compound, space group, system, theory, remark, highest Γ-point phonon frequency [cm⁻¹], lab value
BaEuIr2Ge6, Amm2, -, r2SCAN meta-GGA, without LO-TO splitting, 247, -
rhombohedral Ga₂Al₂AsSb₃, No. 160, constrained to the Ga₂Al₂PSb₃ lattice, r2SCAN meta-GGA, without LO-TO splitting, 368, -
hexagonal GdCuO₂, No. 194, at p = 4.5 GPa, PET-OMat-S (machine-learned potential), without LO-TO splitting, 730, -
tetragonal In₂B₂P₃As, No. 115, -, DFT (PBEsol), without LO-TO splitting, 619, -
Pb5Se4Te, R-3m, +2% biaxial strain in the (0001) plane, DFT (PBEsol), without LO-TO splitting, 139, -
orthorhombic Rb₂Cu₂HfS₄, No. 21, "+3% strain along [001], no Poisson relaxation", HSEsol, without LO-TO splitting, 394, -
tetragonal Al₄C₂SSe, No. 82, -, DFT (PBEsol), without LO-TO splitting, 757, -
trigonal Be₂CdZnTe₄, No. 156, -, HISS+SOC, without LO-TO splitting, 495, -
wurtzite beryllium selenide, -, +3% [11̄00]/[112̄0] shear strain, DFT (PBEsol), without LO-TO splitting, 565, "BeSe (F-43m): highest zone-centre phonon 501 cm⁻¹ (film, Raman scattering)"
KNbO3, Amm2, "+2.4% biaxial strain in the (001) plane, other dimensions held", r2SCAN meta-GGA, without LO-TO splitting, 599, "unstrained KNbO3 (orthorhombic perovskite, Amm2): highest zone-centre phonon 600 cm⁻¹ (ceramic, 300 K, Raman)"
rhombohedral Zn₆MgS₆Se, No. 160, -, r2SCAN meta-GGA, without LO-TO splitting, 384, -
orthorhombic NbWB₂, No. 26, -, PET-OMat-S (machine-learned potential), without LO-TO splitting, 638, -
trigonal TiPtS₃Te, No. 156, constrained to the ZrPtS₃Te lattice, r2SCAN+D3(BJ), without LO-TO splitting, 309, -
rhombohedral KB₂NbO₆, No. 148, -, r2SCAN+D3(BJ)-ATM, without LO-TO splitting, 1229, -
tetragonal YPt₂Ag, No. 139, -, PET-OMAD-S (machine-learned potential), without LO-TO splitting, 193, -
Cs2CaCd2S4, C2/m, +2.4% uniaxial strain along [100], r2SCAN meta-GGA, without LO-TO splitting, 290, -
rhombohedral Cd₂BiSbO₆, No. 148, -, r2SCAN+D3(BJ), without LO-TO splitting, 665, -
AuPS2, Pm, +1% biaxial strain in the (100) plane, rev-vdW-DF2, without LO-TO splitting, 557, -
hexagonal RbZnAs, No. 187, -, DFT-LDA, without LO-TO splitting, 250, -
tetragonal La₃RuZn₂, No. 123, -2.4% (001) biaxial strain, DFT (PBEsol), without LO-TO splitting, 137, -
hexagonal TlGaSSe, No. 186, "biaxially strained by +3.6% in the (0001) plane, cell otherwise fixed", PET-MAD-S 1.6+D3(BJ) (machine-learned potential), without LO-TO splitting, 266, -
trigonal K₃F₂Cl, No. 164, -, PET-MAD-S 1.6 (machine-learned potential), without LO-TO splitting, 254, -
trigonal CsMgSbBr₆, No. 149, at p = 1.5 GPa, HISS, without LO-TO splitting, 264, -
Pt8NiPd, P4/m, +1.6% biaxial strain in the (001) plane, EAM (force field), without LO-TO splitting, 192, -
orthorhombic Cd₂Mg₂S₃Se, No. 25, -, WC, without LO-TO splitting, 374, -
trigonal NaLi₂YSb₂, No. 164, -, MACE-MPA-0 (machine-learned potential), without LO-TO splitting, 351, -
trigonal nickel disulphide (NiS₂), No. 164, -, r2SCAN+D3(BJ), without LO-TO splitting, 365, NiS2 (Pa-3): highest zone-centre phonon 490 cm⁻¹ (Raman)
hexagonal Cr₃N, No. 182, -3% (0001) biaxial strain, PET-OMat-S (machine-learned potential), without LO-TO splitting, 694, -
TiAu3In2, P4/mmm, -, DFT (PBEsol), without LO-TO splitting, 217, -
TiAl3-type Pd₃In, No. 139, at p = 5 GPa, HSE06 hybrid DFT, without LO-TO splitting, 215, -
monoclinic Pt₂AgAu, No. 10, -1% (001) biaxial strain, r2SCAN meta-GGA, without LO-TO splitting, 205, -
PtPd2, Cmcm, -4.5% uniaxial strain along [001], PET-OMat-S (machine-learned potential), without LO-TO splitting, 210, -